DFT results

Calculations on Al2SnTe [I-42d] with HSE06+D3 yield a net magnetic moment μ of 0.00 μ_B/atom.

Calculations on a (131)-oriented surface of MgAu2 [Cmcm] with the study of adsorption in HSE06 (starting from r2SCAN's structures) yield an adsorption energy E_ads of H at the HSE06 level of 0.035 eV, a HSE06 adsorption energy of CO of -0.17 eV and a HSE06 adsorption energy of H relative to that of CO of 0.20 eV.

Calculations on Cu3Be [P4/mmm] with r2SCAN meta-GGA yield a volume per atom of 10.5 Å^3/atom.

Calculations on CdBe4Te5 [I-4] with HSE06 hybrid DFT yield a calculated bandgap energy of 2.88 eV.

Calculations on Nb48NiSi15 [P1] with r2SCAN meta-GGA yield a formation energy from the elements of -0.45 eV/atom.

With r2SCAN meta-GGA, we obtain for a neutral Ca vacancy in CaRh2Sn2 [P4/nmm] a change in total supercell magnetisation on introducing a vacancy of 0.00 μB.

Calculations on CaBiS2F [P4/nmm] with QSGW yield a calculated bandgap energy of 1.33 eV.

Calculations on Ti5Si4 [Pnma] with DFT (PBEsol) yield a formation energy from the elements of -0.86 eV/atom. As measured, Ti5Si4 (P41212) has a formation enthalpy of -683 kJ/mol (mass spectrometry).